Calculated properties

According to r²SCAN+rVV10, magnesite (MgCO3) in R-3c, rhombohedral has a G of 74 GPa and a Young's modulus of elasticity of 185 GPa. In experiments on it, the shear modulus is 69.9 GPa (Brillouin scattering) and the Young's modulus is 169.7 GPa (magnesite).